Simulation summary

We ran DFT (PBE) on P incorporated on the Si sublattice (site 1 of 2) in 4H-silicon carbide (1-in-16 replacement) and found that its lattice constant a is 3.092 Å, its lattice constant c is 10.09 Å, its mean distance from the doped site to its 4 nearest neighbours is 1.845 Å and its change in volume per atom is -0.504 %.
We ran DFT (PBEsol) on rhombohedral Ba2PCl in R-3m and found that its lattice constant a is 4.587 Å and its lattice constant c is 22.34 Å. As measured, it has a = 4.631, c = 22.71 Å (diffraction).
We ran DFT (PBE) on tetragonal CoPd2Ni in P4/mmm and found that its lattice constant a is 3.826 Å and its lattice constant c is 3.640 Å.
We ran DFT (PBEsol) on trigonal In2AlAsSb2 in P3m1 (+2% biaxial strain in the (0001) plane, indexed on the ordered cell) and found that its lattice constant a is 4.516 Å and its lattice constant c is 10.71 Å.
When Re4As6S3 in R3m is calculated with DFT (PBEsol), the lattice constant a is 6.969 Å and the lattice constant c is 17.13 Å.
When monoclinic SnPtS2Se2 in Pm is calculated with PBE+D3(BJ), the lattice constant a is 5.351 Å, the lattice constant b is 3.722 Å, the lattice constant c is 6.405 Å, the density is 6.977 g/cm³, the mean distance to the nearest neighbour is 2.482 Å and the β of the conventional cell is 90.92 °.
We ran DFT (PBEsol) on Cu incorporated on the Zn sublattice (site 2 of 3) in monoclinic Cd2Zn3S5 in Cm (1-in-9 replacement) and found that its lattice constant a is 6.722 Å, its lattice constant b is 3.881 Å, its lattice constant c is 16.32 Å, its mean distance from the doped site to its 4 nearest neighbours is 2.297 Å and its change in volume per atom is -0.865 %.
We ran DFT (PBEsol) on tetragonal MgCdTe2 in P-4m2 and found that its lattice constant a is 4.581 Å and its lattice constant c is 6.441 Å.
When Ti incorporated on the Sc sublattice in C15 ScNi2 (1-in-8 replacement) is calculated with DFT (PBE), the lattice constant a is 6.888 Å, the mean distance from the doped site to its 16 nearest neighbours is 2.858 Å and the change in volume per atom is -1.106 %.
We ran DFT (PBEsol) on TaNb2N3 in R32 (under -1% of biaxial strain in the (0001) plane) and found that its lattice constant a is 5.026 Å and its lattice constant c is 8.620 Å.
When Br substituting for S (site 5 of 6) in Mo4S6SeTe in Pm (1 in 12) is calculated with PBE+D3(BJ), the lattice constant a is 5.567 Å, the lattice constant b is 3.218 Å, the lattice constant c is 12.46 Å, the mean distance from the doped site to its 3 nearest neighbours is 2.644 Å and the change in volume per atom is 1.358 %.
We ran DFT (PBEsol) on Cd incorporated on the In sublattice (site 1 of 3) in rhombohedral Au2In3Sb in R3m (1-in-12 replacement) and found that its lattice constant a is 4.635 Å, its mean distance from the doped site to its 10 nearest neighbours is 3.102 Å and its change in volume per atom is -0.453 %.
We ran DFT (PBEsol) on S substituting for Sb in zinc-blende GaSb in F-43m (1 in 16) and found that its lattice constant a is 6.094 Å, its mean distance from the doped site to its 4 nearest neighbours is 2.509 Å and its change in volume per atom is -0.901 %.
We ran DFT (PBE) on orthorhombic TaNb3Sb4 in Pmm2 and found that its lattice constant a is 3.731 Å, its lattice constant b is 3.753 Å and its lattice constant c is 12.26 Å.
When Pd substituting for Ni (next to 12 Ni) in Ni7Pt in Fm-3m (1 in 28) is calculated with DFT (PBE), the lattice constant a is 7.211 Å, the mean distance from the doped site to its 12 nearest neighbours is 2.599 Å and the change in volume per atom is 1.158 %.
When Bi incorporated on the S sublattice (next to 3 Nb) in trigonal HfNbS4 in P-3m1 (25% Bi doping) is calculated with r2SCAN+D3(BJ), the lattice constant a is 3.518 Å, the lattice constant c is 12.68 Å, the mean distance from the doped site to its 3 nearest neighbours is 3.019 Å and the change in volume per atom is 9.327 %.
We ran DFT (r2SCAN) on cubic AlIn3N4 in P-43m and found that its lattice constant a is 4.834 Å.
We ran DFT (PBE) on Cr incorporated on the Mo sublattice (site 2 of 2) in tetragonal Mo3Fe3Al2C2 in P-4m2 (16.7% Cr doping) and found that its lattice constant a is 3.956 Å, its lattice constant c is 7.918 Å, its mean distance from the doped site to its 2 nearest neighbours is 1.874 Å and its change in volume per atom is -2.244 %.
When rhombohedral GeBiSbSe4 in R3m is calculated with rev-vdW-DF2, the lattice constant a is 4.061 Å, the lattice constant c is 39.14 Å, the density is 6.408 g/cm³, the mean distance to the nearest neighbour is 2.812 Å and the mean spacing of the layers is 13.05 Å.
We ran DFT (r2SCAN) on Sn incorporated on the Al sublattice (next to 6 Al and 6 Cu) in η2-AlCu (10% Sn doping) and found that its lattice constant a is 12.12 Å, its lattice constant b is 4.103 Å, its lattice constant c is 6.930 Å, its mean distance from the doped site to its 12 nearest neighbours is 2.787 Å and its change in volume per atom is 3.263 %.
We ran PBE+D3(BJ) on tetragonal CuSnO2 in P4mm and found that its lattice constant a is 3.836 Å, its density is 5.722 g/cm³ and its mean distance to the nearest neighbour is 2.028 Å.
We ran PBE+D3(BJ) on I incorporated on the Se sublattice in rhombohedral In2SeS in R3m (1-in-7 replacement) and found that its lattice constant a is 3.985 Å, its lattice constant c is 24.68 Å, its mean distance from the doped site to its 3 nearest neighbours is 2.965 Å and its change in volume per atom is 1.536 %.
We ran DFT (r2SCAN) on rhombohedral TaNbCN in R3m and found that its lattice constant a is 3.148 Å and its lattice constant c is 15.47 Å.
We ran DFT (r2SCAN) on Zn incorporated on the Sn sublattice in tetragonal AgCuSn in I4/mmm (25% Zn doping) and found that its lattice constant a is 4.115 Å, its mean distance from the doped site to its 9 nearest neighbours is 2.758 Å and its change in volume per atom is -4.106 %.
When w-indium nitride is calculated with DFT (r2SCAN), the lattice constant a is 3.548 Å, the lattice constant c is 5.722 Å, the density is 6.861 g/cm³, the mean distance to the nearest neighbour is 2.161 Å and the shortest distance between two atoms is 2.161 Å. Experimentally, InN (P63mc) has a = 3.545 Å (300 K) and a density of 6.88 g/cm³.
We ran DFT (PBEsol) on O incorporated on the N sublattice (next to 6 W) in trigonal Ta2W2CN3 in P3m1 (1-in-12 replacement) and found that its lattice constant a is 2.906 Å, its lattice constant c is 11.49 Å, its mean distance from the doped site to its 6 nearest neighbours is 2.250 Å and its change in volume per atom is 0.669 %.
When monoclinic MgAlPO5 in P21/c is calculated with DFT (PBEsol), the lattice constant a is 7.121 Å, the lattice constant b is 10.37 Å, the lattice constant c is 5.473 Å, the density is 2.695 g/cm³, the mean distance to the nearest neighbour is 1.651 Å and the β of the conventional cell is 98.45 °. As measured, it has a = 7.111, b = 10.362, c = 5.455 Å (single crystal, single-crystal diffraction, on the paper's own axes). As measured, MgAlPO5 (α, monoclinic) has a density of 2.708 g/cm³ (298 K, calculated from X-ray cell).
We ran DFT (PBE) on a sheet of HfSeTe and found that its lattice constant a is 3.869 Å and its height between the outermost atoms is 3.334 Å.
We ran DFT (PBE) on GeSi5N8 in Pm and found that its lattice constant a is 7.718 Å, its lattice constant b is 2.955 Å, its lattice constant c is 7.741 Å, its density is 3.523 g/cm³, its mean distance to the nearest neighbour is 1.750 Å and its β of the conventional cell is 119.8 °.
We ran PBE+D3(BJ) on rhombohedral antimony telluride (Sb2Te3) in R-3m and found that its lattice constant a is 4.272 Å and its lattice constant c is 29.87 Å. Measurements on it find a = 4.264 Å (rhombohedral layered (R-3m), hexagonal cell).
When In incorporated on the Al sublattice in tetragonal PtCuAl4 in I422 (25% In doping) is calculated with DFT (PBE), the lattice constant a is 6.295 Å, the lattice constant c is 5.133 Å, the mean distance from the doped site to its 15 nearest neighbours is 3.086 Å and the change in volume per atom is 7.460 %.
We ran DFT (PBEsol) on D019 Ti3In in P63/mmc and found that its lattice constant a is 5.829 Å, its lattice constant c is 4.728 Å, its density is 6.168 g/cm³, its mean distance to the nearest neighbour is 2.892 Å and its shortest distance between two atoms is 2.885 Å. Experiment gives Ti3In (P63/mmc) a = 5.89 Å (D0_19 (Ni3Sn type), 298 K, X-ray diffraction).